Computed values

ordered Mg0.25Zn0.75Se0.125S0.125Te0.75 (space group Cm, No. 8) by PBEsol -> theoretical E_g^dir 1.308 eV
BaZnO2 (space group P3121), -1.6% biaxial strain in the (10-10) plane by mBJ -> theoretical E_g^dir 4.219 eV
C2H4N2Se2 (space group P2_1/c, No. 14), at p = 2 GPa by r²SCAN+D4 -> theoretical E_g^dir 1.904 eV
TaCs2OBr5 (space group I4mm, No. 107), at p = 3 GPa by ωB97X -> theoretical E_g^dir 7.711 eV
C30H32N2O2 (space group P-1, No. 2), at p = 3 GPa by DD-RSH-CAM -> theoretical E_g^dir 2.117 eV
Ca4ZnO5 (space group I4), +1% biaxial strain in the (001) plane by HSE06 -> theoretical E_g^dir 4.706 eV, energy relative to the unstrained structure 1.824 meV atom⁻¹, direction-averaged in-plane stress σ_ip (positive for tension) 2.415 GPa
Hg3PbSSe3 (space group P3m1, No. 156), (0001) plane strained biaxially by -3% by r²SCAN -> theoretical E_g^dir 0.201 eV
TaNa3F8 (space group C2/c, No. 15), (100) plane strained biaxially by +1% by LDA -> theoretical E_g^dir 4.860 eV
stillwellite-type PbBPO5, at p = 3 GPa by HSE06 -> theoretical E_g^dir 6.257 eV
InSc3Te6 (space group R3m, No. 160) by BLYP -> theoretical E_g^dir 0.899 eV
HgZnSSe (space group R3m), +1.5% biaxial strain in the (0001) plane by PBE0 -> theoretical E_g^dir 1.461 eV
B-Ta2O5, +2.25% [100] uniaxial strain by GLLB-SC -> theoretical E_g^dir 5.631 eV [measured: unstrained Ta2O5 (Amm2): band gap 4.0 eV (powder, diffuse reflectance)]
CuCd2GaS4 (space group I-42m), -0.5% uniaxial strain along [001] by r²SCAN -> theoretical E_g^dir 0.989 eV
C7H7NO3S (space group P-1), at 6 GPa by rVV10 -> theoretical E_g^dir 1.405 eV
GaIn5Se6 (space group Cm, No. 8), (001) plane strained biaxially by +2% by N12-SX -> theoretical E_g^dir 0.895 eV
CB4Cl6O (space group R3m) by GLLB-SC -> theoretical E_g^dir 6.716 eV